First-principles data

Calculations on the point defect O<sub>N</sub> in molybdenum mononitride [P6<sub>3</sub>/mmc, #194] (on 1 of 16 sublattice sites) with DFT (PBE) yield an electronic density of states near the Fermi level (within about 0.4 eV) of 0.478 states/eV per atom. Calculations on the neutral point defect V<sub>N</sub> (next to 3 Al and 3 In) in AlInScN<sub>3</sub> [P3m1, #156] (calculated in a cell of 24 atoms) with DFT (PBEsol) yield an average outward movement of the atoms coordinating the defect site of 0.034 Å and a greatest distance moved by any host atom of 0.144 Å. With DFT-LDA, we obtain for NiMnAs<sub>2</sub>O<sub>6</sub> [R3m, #160] (remark: doubtful: the cell and its end members may not have kept one structure) an energy relative to the composition-weighted average of MnAsO<sub>3</sub> and NiAsO<sub>3</sub> in their R3m forms of -35.15 meV/atom. As measured, GaN (F-43m) has a C11 of 285 GPa (4.7 K, picosecond acoustics). As measured, GaN (F-43m) has a Young's modulus of 293 GPa (film, Berkovich nanoindentation), a C12 of 149 GPa (film, 515 nm, 295 K, surface Brillouin scattering) and a C44 of 157.7 GPa (film, 515 nm, 295 K, surface Brillouin scattering). As measured, GaN (P63mc) has a shear modulus of 123 GPa (isotropic average of measured elastic constants) and a Poisson's ratio of 0.255 (isotropic average of measured elastic constants). Calculations on zinc blende gallium mononitride [F-43m, #216] with PET-MAD-S 1.6 (machine-learned potential) yield a polycrystalline shear modulus in the Voigt-Reuss-Hill approximation of 110.2 GPa, a VRH-averaged elastic modulus E of 277.0 GPa, a C<sub>11</sub> of 273.8 GPa, a C<sub>12</sub> of 147.2 GPa, a C<sub>44</sub> of 159.8 GPa and a ν<sub>H</sub> of 0.256.